compound	symmetry	system	theory	remark	result	experiment
Ag2BaSe4Ti(010)	I222, orthorhombic	7.5 Å thick film	DFT (PBE)	-	E_vac − E_VBM 5.64 eV	-
EuGe2-type calcium disilicide	-	neutral C interstitial, simulation box of 27 atoms	DFT (PBEsol)	-	maximum host-atom displacement Δr_max 0.654 Å	-
O4SiSn(100)	P2_1, monoclinic	13.9 Å thick film	PBE+D3(BJ)	-	E_vac − E_VBM 8.05 eV	-
Ba2O8P2Sr	R-3m, rhombohedral	neutral vacant Ba site, simulation box of 26 atoms	DFT (PBEsol)	-	avg. 1NN radial relaxation around the defect (+ outward, − inward) 0.032 Å; maximum host-atom displacement Δr_max 0.199 Å	-
P-gold monobromide	-	two-dimensional structure, 4-layer slab	MS2	-	hole eff. mass (directional harmonic avg.) 0.391 m_e	-
α-germanium(IV) nitride	-	neutral interstitial N, simulation box of 28 atoms	DFT (PBE)	-	total magnetization of the cell 1 Bohr magnetons; largest single-site spin moment (m_max) 0.428 Bohr magnetons	-
CdFSbSr(100)	P4/nmm, tetragonal	6.6 Å thick film	HSE06@PBE	-	E_vac − E_VBM 3.40 eV	-
Cd3SSeTe(100)	Imm2, orthorhombic	8.9 Å thick film	PBE0@PBE	-	E_vac − E_VBM 6.33 eV	-
AgMgY	P31m, trigonal	neutral vacant Mg site, relative to the pure elements, supercell of 27 atoms	DFT (PBEsol)	-	formation energy 1.59 eV	-
Pd2Rh(0001)	P-3m1, trigonal	6.7 Å thick film	r2SCAN meta-GGA	doubtful: it includes the strain energy of another functional's geometry	γ_surf 1.54 J m⁻²	-
YNiSb	F-43m	-	r2SCAN meta-GGA	-	volume per atom 21.1 Å3/atom	volume 20.96 Å³/atom (diffraction)
HfZrSn2O8	P222	-	DFT (PBE)	-	average nearest-neighbor distance around Sn (CN = 4) 2.021 Å	-
AsIn3P2(11-20)	P3m1, trigonal	6.2 Å thick film	r2SCAN meta-GGA	-	E_vac − E_VBM 5.33 eV	-
Al3Cu2	-	film, in (010) orientation,, around 9 Å thick, {331} surface in the parent cubic setting, substitutional Sn on the outermost Al sites	RPBE	-	calculated band gap 0.00 eV	-
CdO3Zn2	P6_3mc, hexagonal	P incorporated on the O sublattice (next to 3 Cd and 1 Zn), 1-in-18 replacement	DFT (PBE)	-	total magnetization of the cell 1.001 Bohr magnetons; largest single-site spin moment (m_max) 0.280 Bohr magnetons	-
Nb3W	Pmmm, orthorhombic	Re incorporated on the Nb sublattice (site 2 of 3), biaxial ε_∥ = -0.8% in (100) ({110} in cubic indices), 1/24 substitution	DFT (PBEsol)	-	substitution energy -0.77 eV	-